Calculated properties

- Ca3Hf2ZrSb6 (Cm): DFT (PBEsol) V/N 27.4 Å³ per atom
- Sr2Ni4Si3Ge (Amm2): HSE03 DOS near EF (about ±0.4 eV) 0.462 states/eV per atom, formation energy referenced to the I4/mmm phases of SrNi2Si2 and SrNi2Ge2 -1.459 meV atom⁻¹
- MoNi3Zn2 (P4/mmm): DFT (PBEsol) K0 197 GPa
- TiSi (P4/mmm), on the lattice of TiAl: optB88-vdW theoretical band gap 0.00 eV [observed: unstrained TiSi (Pnma): band gap 0 eV (metallic, no gap)]
- KMgAgTe2 (I-4m2): DFT (PBEsol) ε(0) 13.0
- Cd3Se2Te (P3m1): PET-OMAD-S (machine-learned potential) ΔEf -0.49 eV/atom
- TaFe2Rh (I4/mmm): DFT (PBEsol) V/N 13.3 Å³ per atom
- CdAl4P4Te (R3m), +2% uniaxial strain along [11-20], other dimensions held: SevenNet-0 (machine-learned potential) lowest zone-centre optic mode frequency (negative when imaginary) 33.43 cm-1
- VF5 (P4/n): SevenNet-l3i5+D3(BJ) (machine-learned potential) V/N 14.5 Å³ per atom [observed: VF5 (Pnma): volume 14.16 Å³/atom (diffraction)]
- RbKBaSrBr6 (R3): MS-PBEl ΔEf -2.12 eV/atom
- Ga2Al2P3Sb (Amm2): r2SCAN meta-GGA (remark: doubtful) electron effective mass 0.17 mₑ
- alpha-PbO (P4/nmm): r2SCAN+rVV10 a-axis length 3.978 angstrom, lattice parameter c 5.011 angstrom, ρ 9.345 g cm⁻³, mean nearest-neighbor separation 2.315 angstrom, shortest center-to-vertex distance in the O coordination polyhedron 2.315 angstrom, largest O–ligand distance in the first coordination shell 2.315 angstrom [observed: a = 3.976, c = 5.025 Å (tetragonal), density 9.3 g/cm³ (litharge (tetragonal))]
- Ag2HgGeS2Te2 (Fmm2): HSE12+SOC (remark: doubtful) theoretical lowest direct bandgap 0.787 eV
- Cs2ZrBr5I (I4mm), +1.6% biaxial strain in the (100) plane: DD-RSH-CAM theoretical band gap 4.81 eV
- GeTiO4 (Cc), +2% biaxial strain in the (100) plane: DFT (PBEsol) (remark: without LO-TO splitting) highest-frequency Γ mode without LO–TO splitting 1003 cm-1
- ZrPt2Cu (I4/mmm), on the lattice of TiPt2Cu: HISS theoretical band gap 0.00 eV
- NbRuPt2 (P4/mmm): DFT (PBEsol) V/N 14.9 Å³ per atom
- TaWSe2Te2 (P3m1): r2SCAN meta-GGA DOS near EF (about ±0.2 eV) 0.474 states/eV per atom
- Nb5Mo3 (P4/mmm): SevenNet-l3i5 (machine-learned potential) V/N 17.4 Å³ per atom
- Mn2CoIn (F-43m), -1.5% biaxial strain in the (111) plane, other dimensions held: r2SCAN meta-GGA (remark: not the ground state) net magnetization 2.04 Bohr magnetons per atom [observed: unstrained Mn2CoIn (F-43m): saturation moment per atom 0.475 μB (polycrystal, 5 K, SQUID)]
- LiIrO2 (R-3m): r2SCAN meta-GGA directionally averaged hole effective mass (harmonic mean) 2.391 mₑ
- AgCuCdSiTe4 (I-4), +1% biaxial strain in the (110) plane: HSE06 hybrid DFT lattice parameter c 12.33 angstrom, ρ 5.642 g cm⁻³, mean nearest-neighbor separation 2.623 angstrom, shortest center-to-vertex distance in the Te coordination polyhedron 2.542 angstrom, largest Te–ligand distance in the first coordination shell 2.891 angstrom, out-of-plane strain ε⊥ for the (110) orientation -0.766 %
- HfMoGe4 (C2/m), on the lattice of NbMoGe4: HSE06 hybrid DFT theoretical band gap 0.00 eV
- MgNi2Al (P4/mmm), +1.5% uniaxial strain along [110]: r2SCAN meta-GGA (remark: without LO-TO splitting) highest-frequency Γ mode without LO–TO splitting 333 cm-1
- Na2CdSnTe4 (I-4): DFT (PBEsol) ΘD (elastic) 100.7 K
- Si5CGe4 (R3m), -2% uniaxial strain along [0001]: GFN1-xTB (tight binding) V/N 20.4 Å³ per atom
- Rb2LiIrBr6 (P-3m1): HSE06 hybrid DFT theoretical band gap 3.05 eV
- Nb5Mo (P4/mmm): DFT-LDA V/N 16.8 Å³ per atom
- SnGe2Br6 (C2/m): rSCAN (remark: doubtful: it includes the strain energy of another functional's geometry) ΔEf -0.75 eV/atom
- Sc3AgAl2 (P4/mmm): HSE06 hybrid DFT theoretical band gap 0.00 eV
- Zr2Au3 (P4/nmm): r2SCAN+SOC V/N 19.1 Å³ per atom
- Ta4TiVN6 (P-6): DFT (PBEsol) stiffness matrix element C33 677.7 GPa, stiffness matrix element C44 189.5 GPa, Poisson's ratio (Voigt–Reuss–Hill average) 0.248, vL (polycrystal) 6.880 km s⁻¹, transverse sound velocity vt of the polycrystalline aggregate 3.983 km s⁻¹, ΘD (elastic) 597.8 K